Computed values

monoclinic Na2Li4Br3Cl3 [No. 8] | r2SCAN | cell volume per atom 25.2 Å^3/atom
orthorhombic BiI2Br [No. 62] | r2SCAN+D4 | cell volume per atom 41.5 Å^3/atom
hexagonal TmNi2In [No. 194], ISPIN = 1 | r2SCAN | cell volume per atom 16.9 Å^3/atom
monoclinic HfZrSe3S3 [No. 6] | r2SCAN+rVV10 | cell volume per atom 22.0 Å^3/atom
tetragonal Cs3MgI5 [No. 140] | r2SCAN+rVV10 | cell volume per atom 46.6 Å^3/atom
vacancy-ordered double perovskite Rb2HfBr6 | r2SCAN+rVV10 | cell volume per atom 32.8 Å^3/atom
rhombohedral NaTlS [No. 166] | r2SCAN | cell volume per atom 27.2 Å^3/atom
orthorhombic LaPS [No. 62] | r2SCAN+rVV10 | cell volume per atom 22.7 Å^3/atom
rhombohedral La2PtI2 [No. 166] | rev-vdW-DF2 | cell volume per atom 35.0 Å^3/atom
tetragonal GeTe2 [No. 122] | r2SCAN+rVV10 | cell volume per atom 33.8 Å^3/atom
TlLaO2 [R-3m] | r2SCAN | cell volume per atom 19.3 Å^3/atom
tetragonal ThBiPo [No. 139] | r2SCAN+rVV10 | cell volume per atom 32.5 Å^3/atom
orthorhombic YCu3Ga2 [No. 65] | r2SCAN | cell volume per atom 15.4 Å^3/atom
cubic La4Si3 [No. 220] | r2SCAN | cell volume per atom 29.1 Å^3/atom
wurtzite SiC | r2SCAN | cell volume per atom 10.3 Å^3/atom; vs experimental value: volume 10.34 Å³/atom (diffraction)
NiAs-type ZrTe | PBE | cell volume per atom 24.1 Å^3/atom; vs experimental value: volume 22.49 Å³/atom (diffraction)
monoclinic K2LiVO4 [No. 12] | r2SCAN | cell volume per atom 15.0 Å^3/atom; vs experimental value: volume 15.24 Å³/atom (diffraction)
NaCu2ZnS3 [R3m] | r2SCAN | cell volume per atom 17.9 Å^3/atom
Li4Al3Ge3O12I sodalite | r2SCAN | cell volume per atom 14.4 Å^3/atom
rhombohedral MgIn2Se2S2 [No. 166] | r2SCAN+rVV10 | cell volume per atom 25.5 Å^3/atom
wurtzite MgS | r2SCAN | cell volume per atom 22.7 Å^3/atom; vs experimental value: MgS (Fm-3m): volume 17.61 Å³/atom (diffraction)
tetragonal ThIr2Si2 [No. 129] | r2SCAN | cell volume per atom 17.3 Å^3/atom
monoclinic NaTl2GaF6 [No. 4] | r2SCAN | cell volume per atom 16.0 Å^3/atom
Ge7SiAs8Se8 [C2/c] | r2SCAN+rVV10 | cell volume per atom 25.6 Å^3/atom